First-principles data

Compound  Symmetry  Case  Functional  Remark  Result  experimental value
SrGa12O19  P63mc  (0001) surface  r²SCAN  may be polar  surface formation energy 1.4 J/m^2  -
WSc$_2$C$_2$  No. 15  (1 0 -1) facet  r²SCAN  -  E$_{vac}$ − E$_F$ 3.5 eV  -
1T-titanium diselenide  No. 164  -  rev-vdW-DF2  -  V/N 21 Å³ per atom  volume = 21.80 Å³/atom (diffraction)
ZnCaSi$_3$O$_8$  No. 2  -  HSE06  -  phonon thermal conductivity along a at room temperature from the BTE with HSE06 force constants 3.51 W m⁻¹ K⁻¹; lattice contribution to the thermal conductivity along b at room temperature (Boltzmann transport, HSE06 hybrid functional) 2.78 W m⁻¹ K⁻¹; c-axis κ$_l$ at room temperature obtained by solving the BTE at the HSE06 level 2.98 W m⁻¹ K⁻¹; MFP below which phonons contribute 50% of κ$_{lat}$ at room temperature (HSE06, BTE) 42.0 nm; isotropic average of κ$_l$ at room temperature in the absence of isotopic disorder (HSE06 Boltzmann transport calculation) 3.35 W m⁻¹ K⁻¹; relative weight of the four-phonon channel in the scattering of phonons that carry heat, from HSE06-based Boltzmann transport at room temperature 19.4 %  -
Al$_2$Ca$_4$Si$_2$O$_{11}$  No. 5  -  Boltzmann equation in r²SCAN+rVV10  -  off-diagonal share of the lattice thermal conductivity at room temperature from r2SCAN Boltzmann transport 24.26 %; ratio of maximum to minimum directional lattice thermal conductivity at room temperature from the Boltzmann transport equation with the r2SCAN functional 1.21; lowest directional κ$_L$ at room temperature (r2SCAN, phonon BTE) 3.35 W m⁻¹ K⁻¹; r2SCAN Boltzmann-equation mean phonon linewidth relative to frequency at room temperature 2.72 %; r²SCAN+rVV10 κ$_l$,avg at room temperature 3.7 W m⁻¹ K⁻¹  -
chalcopyrite magnesium silicon arsenide  -  -  AMSET without the carriers' screening of phonons (r²SCAN's bands fitted to HSE06's, with spin-orbit coupling)  -  electron mobility at 900 K (AMSET) 65 cm²/(V s); maximum n-type power factor at 900 K (AMSET) 31.8 μW/(cm K²); n-type Seebeck coefficient S (10¹⁹ cm⁻³, 900 K, AMSET) -342 μV/K; maximum n-type thermoelectric figure of merit at 900 K for an assumed κ$_L$ 0.93; AMSET electron mobility along the second-best axis at 900 K 65 cm²/(V s); Fröhlich scattering rate for electrons in the pristine material at 900 K 65.3 per ps  -
Hf2Pd3Zn  P4mm  (111) surface  r²SCAN  -  surface formation energy 1.8 J/m^2  -
CrCa$_4$N$_4$  No. 62  -  r²SCAN  -  total magnetic moment per atom 0.0 μB/atom  -
VSiO3  C2/c  -  r²SCAN+rVV10  -  enthalpy of formation -2.8 eV/atom  -
Ag3PSe4  Pmn21  -  r²SCAN  without LO-TO splitting  highest-frequency Γ mode without LO–TO splitting 419 cm-1  -
AlHf$_4$Si  No. 97  -  r²SCAN+rVV10  -  shear modulus of elasticity 89 GPa; Young's modulus E 218 GPa  -
In$_5$Pu  No. 65  -  r²SCAN  -  enthalpy of formation -0.2 eV/atom  -
AgNb2Te4  C2/m  -  r²SCAN+rVV10  -  shear modulus of elasticity 20 GPa; Young's modulus E 54 GPa  -
spinel ZnIn2O4  Fd-3m  -  r²SCAN+rVV10  -  computed band gap 1.9 eV  -
ordered GeSe$_{0.25}$S$_{0.75}$  No. 2  -  Boltzmann equation in r²SCAN+D4  -  off-diagonal share of the lattice thermal conductivity at room temperature from r2SCAN Boltzmann transport 4.00 %; orientation-averaged phonon thermal conductivity at room temperature from r²SCAN Boltzmann transport calculations 3.98 W m⁻¹ K⁻¹; mode-averaged phonon linewidth normalized by frequency at room temperature in r2SCAN with van der Waals corrections 1.2 %; lowest directional κ$_L$ at room temperature (r2SCAN, phonon BTE) 1.12 W m⁻¹ K⁻¹; maximum-to-minimum directional phonon thermal conductivity ratio at room temperature from vdW-corrected r²SCAN 6.7  -
NdPrTe  No. 139  -  Meep, on r²SCAN  -  extinction ratio of the wire grid at 365 nm 16.5 dB; wire-grid polarizer transmittance at 365 nm 66 %  -
Sb4Se3S3  P21/m  -  an independent-particle absorption spectrum (r²SCAN+rVV10, shifted to HSE06's gap)  -  theoretical maximum solar cell efficiency for a film 30 nm thick 12.4 %; computed absorption onset offset E$_{onset}$ − E$_g$ 0.15 eV; birefringence at 589 nm 1.013; index of refraction at 589 nm 4.52  -
SrCaCuP$_2$O$_8$  No. 2  -  Boltzmann equation in r²SCAN+U  -  off-diagonal share of the phonon thermal conductivity at room temperature in an r2SCAN+U BTE calculation 14.00 %; average phonon linewidth-to-frequency ratio at room temperature from the Boltzmann transport equation with r2SCAN+U 2.10 %  -
ZnTiHfN  No. 63  -  r²SCAN, from the optical spectrum  -  ħω_p (Drude) 3.46 eV  -
MgZn4O5  P3m1  -  r²SCAN  -  Debye velocity v$_D$ 3.28 km s⁻¹; maximum speed of sound in any direction 6.38 km s⁻¹; slowest speed of sound in any crystal direction 2.82 km s⁻¹; polycrystalline specific acoustic impedance ρv_L 32.3 MRayl; minimum lattice thermal conductivity at room temperature (Cahill model) 1.09 W m⁻¹ K⁻¹  -
Ga2Al2Sb2O9  Pbam  -  r²SCAN+U  -  enthalpy of formation -2.4 eV/atom  -
Hf$_2$GeN  No. 194  -  r²SCAN  -  enthalpy of formation -1.2 eV/atom  -
OsTa$_8$  No. 148  (11-23) facet  r²SCAN+rVV10  -  E$_{vac}$ − E$_F$ 4.9 eV  -
CdPdSm  No. 189  (11-21) facet  r²SCAN  -  surface formation energy 1.0 J/m^2  -